Q: What does r2SCAN+rVV10 give for TiOCl in Pmmn?
A: The lattice constant a is 3.357 Å, the b-axis lattice constant is 3.762 Å and the lattice constant c is 8.010 Å.
Experimentally, it has a = 3.361, b = 3.786, c = 8.045 Å (diffraction, on the paper's own axes).

Q: What does optB86b-vdW give for Ni3Sn-type LaAl3?
A: The lattice constant a is 6.666 Å and the lattice constant c is 4.597 Å.
In the lab, it shows a = 6.667, c = 4.616 Å (Ni3Sn type, X-ray powder diffraction).

Task: estimate the RPBE result for Mn4Nb2O9 in P-3c1.
Answer: lattice constant a 5.360 Å and lattice constant c 14.611 Å
Experiment gives it a = 5.324, c = 14.322 Å (powder, 295 K, X-ray diffraction).

Q: What does r2SCAN+rVV10 give for Be4Si2O7(OH)2 in Cmc2_1?
A: The lattice constant a is 8.665 Å, the b-axis lattice constant is 15.103 Å and the lattice constant c is 4.548 Å.
Measurements on Be4Si2O7(OH)2 (Cmc21) find a = 8.713, b = 15.268, c = 4.568 Å (diffraction, on the paper's own axes).

Task: estimate the HSE06+D3 result for Gd2CuO4 in I4/mmm.
Answer: lattice constant a 3.853 Å and lattice constant c 11.683 Å
Experimentally, Gd2CuO4 (I4/mmm) has a = 3.892, c = 11.878 Å (295 K, X-ray diffraction).

Task: estimate the PBE+D3 result for AuI in P4_2/ncm.
Answer: lattice constant a 4.266 Å and lattice constant c 13.799 Å
In the lab, it shows a = 4.355, c = 13.709 Å (295 K, synchrotron powder XRD).

Task: estimate the LDA result for CsErZnTe3 in Cmcm.
Answer: lattice constant a 4.266 Å, b-axis lattice constant 16.352 Å and lattice constant c 11.284 Å
Experimentally, it has a = 4.36, b = 16.706, c = 11.534 Å (153 K, diffraction, on the paper's own axes).

Q: What does PBE give for SrAl2O4 in P2_1?
A: The lattice constant a is 5.212 Å, the b-axis lattice constant is 8.915 Å, the lattice constant c is 8.545 Å and the β is 93.57 degrees.
Measurements on SrAl2O4 (P21) find a = 8.444, b = 8.822, c = 5.16 Å (298 K, powder diffraction, on the paper's own axes).